First-principles data

We ran r2SCAN on HfZr3Pt8 (space group Immm, orthorhombic) and found that its calculated bandgap energy is 0.00 eV.
When YScN2 (space group Cmmm) is calculated with HSE06, the calculated bandgap energy is 0.98 eV.
When La2Al2S (space group R-3m, rhombohedral) (at the lattice parameters of La2Al2Se) is calculated with mBEEF, the calculated bandgap energy is 0.00 eV.
We ran MS1 on Ba3Tl2O6 (space group I4/mmm, tetragonal) and found that its calculated bandgap energy is 0.00 eV.
When SrAuSn (space group P63/mmc, hexagonal) is calculated with OFR2, the calculated bandgap energy is 0.00 eV.
We ran vdW-DF-cx on LiZrRuBi (space group F-43m, cubic) (at the lattice parameters of LiZrRuSb) and found that its calculated bandgap energy is 0.81 eV.
We ran r²SCAN0 on CdHg4SSe4 (space group Imm2, orthorhombic) and found that its calculated bandgap energy is 0.80 eV.
We ran LDA on HfLiZn (space group P-6m2) (on the lattice of HfCuZn) and found that its calculated bandgap energy is 0.00 eV.
When BiInO3 (space group Pna21, orthorhombic) (+0.5% (010) biaxial strain) is calculated with r²SCAN0, the calculated bandgap energy is 5.26 eV.
When Hf2RuRh (space group Fm-3m) (on the lattice of Ti2RuRh) is calculated with HSE06, the calculated bandgap energy is 0.00 eV.
We ran HSE06 on Co4GaAl3 (space group Pmmm, orthorhombic) and found that its calculated bandgap energy is 0.00 eV.
We ran r2SCAN on MnPbAl2 (space group I4/mmm) (on the lattice of MnGaAl2) and found that its calculated bandgap energy is 0.00 eV.
When La2Ag5PtAl4 (space group Cmmm) is calculated with HSE06, the calculated bandgap energy is 0.00 eV.
When CdHfN2 (space group I-42d, tetragonal) (at the lattice parameters of ZnHfN2) is calculated with MS-B86bl, the calculated bandgap energy is 1.81 eV.
We ran r2SCAN on tetragonal zircon BiVO4 (space group I41/amd) and found that its calculated bandgap energy is 2.84 eV.
When hexagonal CsMgCl3 is calculated with r2SCAN, the calculated bandgap energy is 6.11 eV. Experiment gives it a band gap of 8.5 eV.